Computed values

Compound	Symmetry	Case	Theory	Remark	Result	measured
KHgAs	P6₃/mmc	-	DFT (PBEsol)	-	heat of formation -0.36 eV/atom	-
Pb₂ScBiO₆	P4/mmm	under 3 GPa	CHGNet 0.3.0 (machine-learned potential)	-	atomic volume 14.6 Å^3/atom	-
ScBP₂	Amm2	-	CHGNet 0.3.0 (machine-learned potential)	-	atomic volume 15.3 Å^3/atom	-
Pb₃GeO₅	I4/mcm	-	SevenNet-l3i5 (machine-learned potential)	-	atomic volume 15.9 Å^3/atom	Pb3GeO5 (P21): volume 16.69 Å³/atom (diffraction)
WMo₂CrN₄	P3m1	-	DFT (r2SCAN)	-	calculated bandgap energy 0.00 eV	-
diamond cubic Si	Fd-3m	at 3 GPa	DFT-LDA	-	calculated min. direct gap 2.533 eV	Si (diamond, Fd-3m) at ambient pressure: smallest direct gap 3.4 eV (approximate)
BiOF	R-3m	-2.4% biaxial strain parallel to (0001)	DFT (PBEsol)	without LO-TO splitting	highest Γ-point phonon frequency 466 cm-1	-
ReMoO₆	P4/nmm	-4.5% biaxial strain parallel to (001)	MACE-MPA-0 (machine-learned potential)	-	atomic volume 14.1 Å^3/atom	-
HfO₂	C2/m	(100)-plane biaxial strain: +1.6%, cell clamped out of plane	DFT (PBE)	doubtful	hole eff. mass (directional harmonic avg.) 5.079 m_0	-
Ni₂GeSi	Pmc2₁	+1.5% biaxial strain parallel to (001)	DFT (PBEsol)	-	first-shell Ni bond distance (max.) 2.782 Å; out-of-plane strain normal to (001) -1.275 %	-
BePd	Pm-3m	in the MnPd lattice	WC	-	DOS within ~0.4 eV of E_F 0.423 states/eV per atom	-
GaNbGe₂	P6₃mc	-	DFT (r2SCAN)	-	heat of formation 0.23 eV/atom	-